| compound | symmetry | case | theory | volume [Å³/atom] | experiment |
|---|---|---|---|---|---|
| C6Cl2N2S4 | P21/c | at 8 GPa | r2SCAN+D3(BJ) | 13.1 | C6Cl2N2S4 (P21/c) at ambient pressure: volume 16.90 Å³/atom (293 K, diffraction) |
| Zr<sub>2</sub>N<sub>2</sub>O | I4/mmm, tetragonal | +1% biaxial strain in the (100) plane | GGA-PBEsol | 17.7 | - |
| Sn4H8N2S2 | C2/c | - | rVV10 | 16.4 | - |
| Au<sub>2</sub>SnBi | Pmmn, orthorhombic | - | r²SCAN | 24.4 | - |
| Na<sub>2</sub>VS<sub>2</sub>F | C2/m, monoclinic | at 16 GPa | GGA-PBEsol | 12.7 | - |
| ordered PbS<sub>0.4</sub>Se<sub>0.4</sub>Te<sub>0.2</sub> | C2/m, monoclinic | -0.75% uniaxial strain along [010] | GGA-PBEsol | 28.2 | - |
| Cd<sub>2</sub>Hg<sub>4</sub>S<sub>3</sub>Se<sub>3</sub> | P3m1, trigonal | - | HSE12s | 27.4 | - |
| KSnSb | P6<sub>3</sub>mc, hexagonal | - | PET-MAD-S 1.6 (machine-learned potential) | 36.5 | volume 35.89 Å³/atom (diffraction) |